DFT results

When WAl (P4/mmm, no. 123) is calculated with PBE, the mean atomic volume is 15.5 Å^3/atom.

We ran PET-OMat-S (machine-learned potential) on 4H-SiC (P63mc, no. 186) ((0001) biaxial strain, ε = +1.2%) and found that its mean atomic volume is 10.7 Å^3/atom. When unstrained SiC (51-layer polytype, R3m) is measured, the volume is 10.34 Å³/atom (diffraction).

We ran PET-MAD-S 1.6 (machine-learned potential) on zinc-blende InSb (F-43m) and found that its mean atomic volume is 35.0 Å^3/atom. When it is measured, the volume is 34.12 Å³/atom (diffraction).

We ran PBEsol on TiMo4Cr3N8 (P3m1) (at 8 GPa) and found that its mean atomic volume is 8.9 Å^3/atom.

We ran r²SCAN on Ba3SrSn2O8 (Amm2, no. 38) and found that its mean atomic volume is 16.1 Å^3/atom.

We ran PBE on Ni6InAs (P4/mmm, no. 123) and found that its mean atomic volume is 12.3 Å^3/atom.

We ran PBEsol on Ni (Im-3m, no. 229) and found that its mean atomic volume is 10.5 Å^3/atom. When Ni (Fm-3m) is measured, the volume is 10.94 Å³/atom (diffraction).

We ran PET-MAD-S 1.6+D3(BJ) (machine-learned potential) on In3GaPAs3 (Pm, no. 6) ((100) biaxial strain, ε = +1.2%) and found that its mean atomic volume is 26.2 Å^3/atom.

We ran PET-OMat-S (machine-learned potential) on Hf3Zr3Al2N2 (Amm2, no. 38) ((100) biaxial strain, ε = +1.2%) and found that its mean atomic volume is 17.4 Å^3/atom.

When MgCuO2 (R-3m, no. 166) is calculated with PET-OMat-S (machine-learned potential), the mean atomic volume is 9.7 Å^3/atom.

We ran PET-MAD-S 1.6 (machine-learned potential) on SnGeSi6 (Pm, no. 6) (+0.75% [010] uniaxial strain) and found that its mean atomic volume is 22.2 Å^3/atom.

When Hf3ZrO8 (P-4m2, no. 115) ((001) biaxial strain, ε = -2%) is calculated with PET-OMat-S (machine-learned potential), the mean atomic volume is 11.0 Å^3/atom.